W3MoS8 (space group #44) (uniaxial strain ε = -1.2% along [001]) was studied in PBE+D3(BJ), where its volume per atom equals 17.2 Å3/atom. Ti3ZrN4 (space group #166) (+3% biaxial strain parallel to (0001), zero out-of-plane strain) was studied in DFT-PBE, where its mean NN distance equals 2.202 Å, its minimum distance from Ti to its nearest neighbors equals 2.189 Å and its largest Ti–ligand distance in the first coordination shell equals 2.194 Å. Ga3In2N5 (space group #160) was studied in GFN1-xTB (tight binding), where its volume per atom equals 14.5 Å3/atom. A sheet of Hf3S5Se (-0.75% biaxial strain in its plane) was studied in PET-OMAD-S+D3(BJ) (machine-learned potential), where its lowest optical phonon frequency at Γ (imaginary shown as negative) equals 47.94 cm^-1. Within SevenNet-0 (machine-learned potential), TiSi3O8 (space group #156) is found to have a ΔEf of -2.88 eV/atom. Within DFT-PBEsol, NbSiC2 (space group P3m1) (-0.75% uniaxial strain along [1-100]) is found to have a volume per atom of 12.1 Å3/atom. Within HSE06@PBE, Ca2In2O5 (space group Ima2) (+1% biaxial strain in the (001) plane) is found to have a calculated Eg of 2.19 eV. Within PBE+U, InSbNi2O6 (space group #146) is found to have a volume per atom of 11.5 Å3/atom. In the lab, unstrained NiSi (Pnma) shows a volume of 12.15 Å³/atom (diffraction). nickel monosilicide (NiSi) (space group #59) ((100)-plane biaxial strain: -2.4%) was studied in DFT-PBEsol, where its volume per atom equals 11.3 Å3/atom. Experimentally, Ti (P63/mmc) has a volume of 17.66 Å³/atom (diffraction). α-titanium was studied in DFT (r2SCAN), where its volume per atom equals 17.3 Å3/atom. Within PET-MAD-S 1.6 (machine-learned potential), TiHf2C3 (space group #164) is found to have a B0 of 222 GPa. Within DFT-PBEsol, Mo2TiSiC4 (space group #156) (P3m1 ordering, 40% unlike pairs) is found to have an electronic density of states near the Fermi level (within about 0.4 eV) of 0.592 states/eV per atom and an energy measured from that of the P3m1 ordering with an unlike-pair fraction of 20% of 35.49 meV per atom. Within DFT-PBE, Al4B4Sb5As3 (space group #156) is found to have a lattice parameter along the a axis of 3.907 Å, a cell length c of 26.43 Å, a calculated density of 4.681 g/cm3 and a mean NN distance of 2.347 Å. Within revPBE+D3(BJ), Al4Sr (space group #139) (uniaxial strain ε = +3% along [001]) (remark: doubtful) is found to have an electronic density of states near the Fermi level (within about 0.2 eV) of 0.261 states/eV per atom. Within GW (G₀W₀@PBE), Hf2TiSiO8 (space group I-4m2) is found to have a calculated smallest direct gap of 6.115 eV. Within DFT-PBEsol, scandium chromite (ScCrO3) (space group #99) (under an applied pressure of 6 GPa) is found to have a lattice parameter along the a axis of 3.664 Å, a cell length c of 3.949 Å, a calculated density of 4.540 g/cm3, a mean NN distance of 1.919 Å and a mean bond length between the Sc site and its 4 nearest neighbours of 2.155 Å. Within DFT-PBE, In3ScAl2N6 (space group P31m) (-0.8% uniaxial strain along [11-20]) is found to have a volume per atom of 13.8 Å3/atom. Within HSE06@PBE, AlBaSiH (space group #156) (+1% biaxial strain parallel to (0001), zero out-of-plane strain) (remark: doubtful: the k-points may have missed a band edge, or a crossing of bands) is found to have a calculated smallest direct gap of 1.516 eV. silicon diselenide (SiSe2) (space group #152) ((0001)-plane biaxial strain: -1%) was studied in GW (G₀W₀@PBEsol), where its calculated smallest direct gap equals 2.322 eV. BiRuTi2O6 (space group R3) was studied in PET-OMat-S (machine-learned potential) (remark: without LO-TO splitting), where its top zone-centre optical mode equals 564 cm^-1. TiZrBa2O6 (space group #225) was studied in DFT (LDA) (remark: doubtful: it includes the strain energy of another functional's geometry), where its ΔEf equals -3.56 eV/atom. Ge3Si (space group #8) (shear strain of +4.5% between the [001] and [010] directions) was studied in Tersoff (force field), where its strain energy equals 9.376 meV per atom and its σ_shear equals 3.030 GPa. Co6MoNb (space group #187) was studied in DFT (r2SCAN) (remark: doubtful), where its electronic density of states near the Fermi level (within about 0.2 eV) equals 0.674 states/eV per atom, its spin polarisation in the vicinity of the Fermi level equals -19.67 % and its max. atomic spin moment ms equals 0.967 μ_B. Within DFT-PBEsol, InAlN2 (space group P3m1) (-1.5% uniaxial strain along [0001]) is found to have an avg. transverse strain εT of 0.445 %.